Within r²SCAN, tetragonal Ag1 Pd3 Zn12 (P4/mmm, No. 123) is found to have a L* value of 86, a redness (a*) of 0.00, a color parameter b* of 5 and a C*ab of 5.
Within r²SCAN, hexagonal Lu2 Mn12 P7 (P-6, No. 174) is found to have a calculated bandgap energy of 0.0 eV.
orthorhombic Au3 La2 Si1 (Fmmm, No. 69) was studied in r²SCAN, where its K0 equals 88 GPa.
monoclinic Ba2 Ir4 O18 Ti3 (P21/c, No. 14) was studied in r²SCAN, where its E above hull equals 3 meV atom⁻¹, its cohesive energy per atom equals 5.69 eV/atom, its density equals 7.50 g/cc and its formation energy with SOC equals -2.085 eV/atom.
Within r2SCAN+rVV10, orthorhombic I7 Ta3 (Cmce, No. 64) is found to have a me* along a of 2.5 m_0, a c-axis electron effective mass of 4.8 m_0 and an effective electron mass in the b direction of 5.8 m_0.
Within r²SCAN, trigonal Ge1 In1 O3 (P-31m, No. 162) is found to have a density of states effective mass for electrons of 0.26 m_0, an effective density of states at the conduction band edge at 300 K of 3.4e+18 per cm³, a spacing of the two lowest CBs of 3.86 eV, an effective mass of holes of 0.91 m_0, a density-of-states mass md* for holes of 1.8 m_0 and a VB effective density of states at 300 K of 6.1e+19 per cm³.
triclinic C22H30O6S2 (P-1, No. 2) was studied in HSE06, where its calculated minimum direct energy gap equals 2.78 eV and its calculated band gap in the presence of spin-orbit coupling equals 2.71 eV.
monoclinic Ba3 Ca2 Ge2 N6 (C2/c, No. 15) was studied in r²SCAN, where its energy separation ΔE to the next valence band equals 0.07 eV.
monoclinic Ag5 Cu2 Zn4 (C2/m, No. 12) was studied in r²SCAN, where its imaginary part of the interband dielectric function at 3 eV equals 6.9 and its imaginary part of the interband dielectric function at 5 eV equals 3.9.
Within r²SCAN, orthorhombic Au1 Cu1 Y2 (Amm2, No. 38) is found to have a width of the energy range where the principal components of Re ε differ in sign of 0.00 eV and a mean imaginary dielectric constant ε₂ due to interband transitions at wavelengths of 800 to 2500 nm of 41.
Within r²SCAN, monoclinic Al1 Ga1 Ge1 Mg1 (Pm, No. 6) is found to have an imaginary part of the interband dielectric function at 3 eV of 18 and an imaginary part of the interband dielectric function at 5 eV of 3.6.
Within r²SCAN, orthorhombic Ce2 Pd1 S4 (Fdd2, No. 43) is found to have a ΔHf of -1.8 eV/atom.
Within r²SCAN, Sc2MgO (R3m) is found to have a density of states at the Fermi level of 0.49 per eV per atom.
orthorhombic Cl7 Nb3 (Cmce, No. 64) was studied in r2SCAN shifted to the HSE06 gap, where its zero-frequency electronic refractive index equals 2.73, its high-frequency dielectric constant equals 7.45, its index of refraction n for 589 nm light equals 2.09, its birefringence Δn at long wavelengths equals 0.090, its birefringence at a wavelength of 589 nm equals 0.188 and its direct optical absorption onset E_onset at 1 μm⁻¹ equals 1.46 eV.
Within r2SCAN+rVV10 shifted to the HSE06 gap, C2H3CuN4S (P21/c) is found to have a refractive index for 589 nm light polarised at an angle of 15° to the a-axis of 1.83, a n at 589 nm along the indicatrix axis 13° from the crystallographic c axis of 2.10 and a refractive index along the b axis at 589 nm of 2.11.
orthorhombic SrCuO2 was studied in HSE06, where its calculated bandgap energy equals 3.3 eV. Measurements on it find a band gap of 1.42 eV (single crystal, 300 K, polarized absorption).
orthorhombic Ag5 Ir1 Y6 (Cmmm, No. 65) was studied in r²SCAN, where its 4d-projected local density of states at the Fermi level per eV per yttrium atom equals 0.81, its 5d-projected local density of states at the Fermi level per eV per iridium atom equals 0.28 and its 4d-projected local density of states at the Fermi level per eV per silver atom equals 0.068.
Within r2SCAN+rVV10, rhombohedral Pb4 S3 Se1 (R-3m, No. 166) is found to have a ΔHf of -0.7 eV/atom.
triclinic C12H11NO2 (P-1, No. 2) was studied in HSE06, where its calculated minimum direct energy gap equals 3.41 eV and its calculated band gap in the presence of spin-orbit coupling equals 3.28 eV.
trigonal Cs3 O8 P2 Pr1 (P-3m1, No. 164) was studied in r2SCAN shifted to the HSE06 gap, where its zero-frequency electronic refractive index equals 1.67, its high-frequency dielectric constant equals 2.79, its index of refraction n for 589 nm light equals 1.69, its birefringence Δn at long wavelengths equals 0.019, its birefringence at a wavelength of 589 nm equals 0.021 and its Abbe value equals 59.
NbW2Ir3 (P4/mmm) was studied in r²SCAN, where its nearest-neighbour W–Ir distance equals 2.72 Å and its nearest-neighbour Nb–Nb distance equals 2.79 Å.
Within r²SCAN, monoclinic In5 Zn1 (C2/m, No. 12) is found to have a volume per atom of 24 Å³/atom.
Within r²SCAN, orthorhombic Au2 Ni2 Y5 (Cmce, No. 64) is found to have a calculated band gap in the presence of spin-orbit coupling of 0.00 eV.
Within r2SCAN+U, Bi2CoTiO6 (R3) is found to have a modulus of the titanium nuclear quadrupole coupling e²Qq/h of 15.7 MHz and a highest ν_NQR(Ti) of 3.37 MHz.
Within r2SCAN+U, monoclinic B2 Co1 O4 (C2/c, No. 15) is found to have a largest sphere-integrated spin magnetic moment of 2.62 μ_B.
YCoSn2 (Immm) was studied in r²SCAN, where its ⟨V_Bader⟩(Y) equals 16.8 Å^3, its ⟨V_Bader⟩(Co) equals 17.1 Å^3 and its ⟨V_Bader⟩(Sn) equals 25.8 Å^3.
Within r2SCAN+rVV10, orthorhombic La3 S1 Se2 (Immm, No. 71) is found to have a barycentre of the filled part of the S 3p band referenced to the Fermi energy of -4.68 eV.
orthorhombic Cu1 S4 Ta1 Ti1 (Imma, No. 74) was studied in r²SCAN, where its average Cu Bader charge equals 0.60 e, its average Ti Bader charge equals 1.72 e, its average Ta Bader charge equals 2.00 e and its average S Bader charge equals -1.08 e.
Within HSE06, orthorhombic Ce1 Mn1 Rb1 Te3 (Cmcm, No. 63) is found to have a calculated minimum direct energy gap of 2.48 eV.
hexagonal As2 Co1 Hf6 (P-62m, No. 189) was studied in r²SCAN, where its resistivity × MFP, worst axis equals 48.5 ×10⁻¹⁶ Ω m².
monoclinic Bi1 Sc2 Te6 Tl3 (C2/m, No. 12) was studied in r2SCAN+rVV10 shifted to the HSE06 gap, where its calculated onset energy in excess of the band gap Eg equals 1.05 eV, its direct optical absorption onset E_onset at 10 μm⁻¹ equals 2.12 eV, its absorption coefficient at 589 nm from direct transitions equals 9.0 per μm and its η_max of an ideal 0.5 μm thick solar cell (direct transitions only) equals 7.3 %.
Within r²SCAN, rhombohedral O12 P3 V1 Zr1 (R3c, No. 161) is found to have an Eg (r2SCAN, no SOC) of 1.64 eV.